Simulation summary

- Ba₂HfZrO₆ [Fm3̄m], at a pressure of 3 GPa: DFT (LDA) mean electron mass 0.46 electron masses
- WMo₃N₄ [P6̄m2], +3% biaxial strain parallel to (0001): DFT-PBE density of states within about 0.2 eV of the Fermi level 0.417 states/eV per atom, energy relative to the unstrained cell 37.03 meV/atom, mean in-plane stress, positive in tension 18.44 GPa
- Ag2Si2O5 [P2]: DFT-r2SCAN (remark: doubtful: it includes the strain energy of another functional's geometry) energy of formation -2.0 eV per atom
- PbSc₂ZrO₆ [P2₁/c]: DFT-PBEsol volume 14 Å³ per atom
- HfZrTiO₆ [P3m1]: DFT (LDA) calculated smallest direct gap 1.953 eV
- YSc₂Al₃N₆ [Cm]: PBE0 calculated band gap 4.6 eV
- zinc silicon nitride (ZnSiN₂) [P3m1], +2.4% biaxial strain parallel to (0001): DFT-PBEsol energy relative to the unstrained cell 14.24 meV/atom, mean in-plane stress, positive in tension 8.908 GPa
- zirconium silicate (ZrSiO₄) [P4/nbm], +4.5% [100]/[001] shear strain: DFT-PBE (remark: doubtful) mean electron mass 2.09 electron masses
- SnPb₃C₂Ge₂ [Pmm2]: DFT-PBE volume 25 Å³ per atom
- SnSSe [Cm], +1.2% biaxial strain in the (100) plane: vdW-DF-C09 calculated smallest direct gap 0.679 eV
- Li2AuSb [F-43m], +2.4% uniaxial strain along [111]: LAK calculated band gap 0.0 eV
- PbSnSSe [R3m], -0.8% biaxial strain parallel to (0001): DFT (LDA) energy relative to the unstrained cell 0.880 meV/atom, mean in-plane stress, positive in tension -0.693 GPa
- Sn₃S₂Se₄, atomically thin sheet: DFT-r2SCAN calculated band gap 1.3 eV
- YSc2AlN4 [I-4m2]: DFT-PBE volume 12 Å³ per atom
- La₂ScAlO₆ [P4/mmm], with the lattice vectors of La₂FeAlO₆: DFT-PBEsol calculated smallest direct gap 2.763 eV
- BC8 germanium, -2% biaxial strain parallel to (111): Tersoff (force field) volume 20 Å³ per atom [measured: unstrained Ge (Fd-3m): volume = 22.64 Å³/atom (298 K, diffraction)]
- Na2PO8F [P3]: DFT-PBEsol energy of formation -0.8 eV per atom
- PdNi₃Si₄ [Pm]: DFT-r2SCAN density of states within about 0.2 eV of the Fermi level 0.288 states/eV per atom
- MoSeTe [R3m], -1.2% biaxial strain parallel to (0001): PBE+D3(BJ) calculated smallest direct gap 1.377 eV
- HfCrAlC [P6₃mc]: PET-OMat-S (machine-learned potential) bulk modulus 142 GPa
- KTlI₂ [P4/mmm]: DFT-PBE (remark: doubtful) hole mass (harmonic mean over directions) 0.831 m_e
- SrIn₂Ag [P4/mmm], +3% strain applied along the [100] axis: WC density of states within about 0.2 eV of the Fermi level 0.385 states/eV per atom, mean Fermi velocity 6.399 10⁵ m/s
- RbNaCrO₃ [Cmcm]: PBE+U energy of formation -2.0 eV per atom
- Pb₂SiC₂ [R3m]: DFT (LDA) energy of formation 1.3 eV per atom
- HgBa₂CdO₄ [P4/mmm]: DFT-PBEsol (remark: doubtful) density 6.683 g/cm³
- strontium oxide (SrO) [P6₃/mmc], hexagonal wurtzite as starting point: MS2 calculated band gap 2.9 eV [measured: SrO (phase not stated): band gap = 5.7 eV (indirect, approximate)]
- Lu₂S₂Se [P3̄m1]: PET-OMat-S+D3(BJ) (machine-learned potential) elastic constant C11 55.91 GPa, elastic constant C12 28.91 GPa, elastic constant C13 16.72 GPa, elastic constant C33 93.09 GPa, elastic constant C44 -3.26 GPa
- ZrNi2 [Fd-3m]: DFT-PBE volume 14 Å³ per atom [measured: volume = 13.78 Å³/atom (diffraction)]
- GeSi₉ [R3m], -2% strain applied along the [11̄00] axis: DFT-PBE energy relative to the unstrained cell 4.143 meV/atom, uniaxial stress, positive in tension -3.160 GPa
- SnPbGe₂Se₄ [Pm]: HSE03 calculated smallest direct gap 0.960 eV
- Ga5P4As [R3m]: DFT-r2SCAN hole mass (harmonic mean over directions) 0.229 m_e
- ScInN2 [P4/mmm], at 6 GPa: DFT-PBEsol calculated band gap 0.7 eV